{"compound": "triclinic PdS2Br6", "space_group": "P-1, #2", "system": "at 4 GPa", "method": "optB88-vdW", "CBM effective mass [m_e]": 0.39}
{"compound": "tetragonal MgPbHg2Te4", "space_group": "I-42m, #121", "method": "PET-MAD-S 1.6+D3(BJ) (machine-learned potential)", "V/N [Å³ per atom]": 37.4}
{"compound": "monoclinic Ba3Sr2CaPd3Ag3", "space_group": "C2, #5", "system": "(100)-plane biaxial strain: +2%, cell clamped out of plane", "method": "HSE06", "calculated VBM–CBM gap [eV]": 0.00}
{"compound": "monoclinic ordered Sn0.25Si0.75O2", "space_group": "C2, #5", "system": "ε_biax = +1.5% in the (001) plane", "method": "r²SCAN", "remark": "doubtful", "harmonic average of the effective mass of holes over crystal directions [m_e]": 4.499}
{"compound": "MnCuS2", "space_group": "R-3m", "method": "PBEsol", "mass per unit volume [g/cm3]": 4.826, "average nearest-neighbour interatomic distance [angstrom]": 2.174, "cell parameter a [angstrom]": 3.251, "unit-cell parameter c [angstrom]": 20.59, "⟨d⟩ from the Cu site to its 2 NNs [angstrom]": 2.139}
{"compound": "orthorhombic Cu2SiS3", "space_group": "Imm2, #44", "method": "r²SCAN", "V/N [Å³ per atom]": 17.4}
{"compound": "rhombohedral PtZn2Cu4", "space_group": "R3m, #160", "method": "r²SCAN+rVV10", "electronic DOS in a window of about ±0.2 eV centered on the Fermi energy [states/eV per atom]": 0.329}
{"compound": "triclinic C12H4At4Se2S4", "space_group": "P-1, #2", "method": "rVV10", "remark": "doubtful: the cell isn't fully relaxed", "E_f [eV per atom]": 0.24}
{"compound": "tetragonal MnCdS2", "space_group": "P-4m2, #115", "method": "vdW-DF-cx", "remark": "not the ground state", "largest local magnetic moment (spin contribution) [μ_B]": 4.608}
{"compound": "CeNiAl", "space_group": "P-62m", "method": "r²SCAN+rVV10", "E_f [eV per atom]": -0.53}
{"compound": "cubic SrCd5", "space_group": "F-43m, #216", "method": "PET-OMat-S (machine-learned potential)", "E_f [eV per atom]": -0.16}
{"compound": "triclinic C46H54Si2", "space_group": "P-1, #2", "system": "at 2 GPa", "method": "non-SCC DFTB+LJ (tight binding)", "remark": "doubtful", "harmonic average of the effective mass of holes over crystal directions [m_e]": 4.141}
{"compound": "tetragonal MgLi2SiTe4", "space_group": "I-42m, #121", "method": "r²SCAN", "θ_D^el [K]": 188.6}
{"compound": "hexagonal Ba5As3", "space_group": "P63/mcm, #193", "system": "ε_biax = +1.5% in the (0001) plane", "method": "r²SCAN", "cell parameter a [angstrom]": 9.652, "unit-cell parameter c [angstrom]": 7.621, "mass per unit volume [g/cm3]": 4.923, "average nearest-neighbour interatomic distance [angstrom]": 3.373, "shortest center-to-vertex distance in the As coordination polyhedron [angstrom]": 3.316, "maximum distance from As to its first-shell neighbors [angstrom]": 3.542}
{"compound": "monoclinic CaZnAs", "space_group": "C2/m, #12", "method": "HSE06", "V/N [Å³ per atom]": 23.1}
{"compound": "zinc-blende SrO", "experiment": "SrO (Fm-3m): formation enthalpy = -603 kJ/mol, or -3.12 eV/atom (298 K)", "method": "HSE06", "E_f [eV per atom]": -2.63}
{"compound": "monoclinic Hf2PtS2Se4", "space_group": "Cm, #8", "system": "-2% uniaxial strain parallel to [001]", "method": "rev-vdW-DF2", "calculated direct band gap [eV]": 0.862}
{"compound": "orthorhombic Cu4Sc4Se7S", "space_group": "Imm2, #44", "method": "r²SCAN", "harmonic average of the effective mass of holes over crystal directions [m_e]": 1.212}
{"compound": "B2 TiAu", "system": "at 2.5 GPa", "experiment": "TiAu (Pmma): ordered moment = 0.15 μB (for Ti, at 2 K, by neutron diffraction, on a polycrystal)", "method": "r²SCAN+rVV10", "electronic DOS in a window of about ±0.2 eV centered on the Fermi energy [states/eV per atom]": 0.785, "mean Fermi velocity ⟨v_F⟩ [10⁵ m/s]": 3.589, "spin polarisation in the vicinity of the Fermi level [%]": 21.21, "largest local magnetic moment (spin contribution) [μ_B]": 0.867}
{"compound": "trigonal InAl3PAs3", "space_group": "P3m1, #156", "method": "PET-MAD-S 1.6 (machine-learned potential)", "V/N [Å³ per atom]": 23.6}
{"compound": "monoclinic Sn", "space_group": "C2/m, #12", "method": "optB86b-vdW", "electronic DOS in a window of about ±0.2 eV centered on the Fermi energy [states/eV per atom]": 0.039}
{"compound": "CrRh5", "space_group": "P4/mmm", "system": "-2.4% uniaxial strain along [100]", "method": "r²SCAN", "unit-cell parameter c [angstrom]": 11.39, "mass per unit volume [g/cm3]": 11.87, "average nearest-neighbour interatomic distance [angstrom]": 2.584, "shortest center-to-vertex distance in the Cr coordination polyhedron [angstrom]": 2.563, "maximum distance from Cr to its first-shell neighbors [angstrom]": 2.673, "average transverse strain [%]": 0.583}
{"compound": "PdNiSn", "space_group": "P4/nmm", "method": "HSE06", "V/N [Å³ per atom]": 15.8}
{"compound": "cubic NS2", "space_group": "Im-3, #204", "method": "BEEF-vdW", "V/N [Å³ per atom]": 26.5}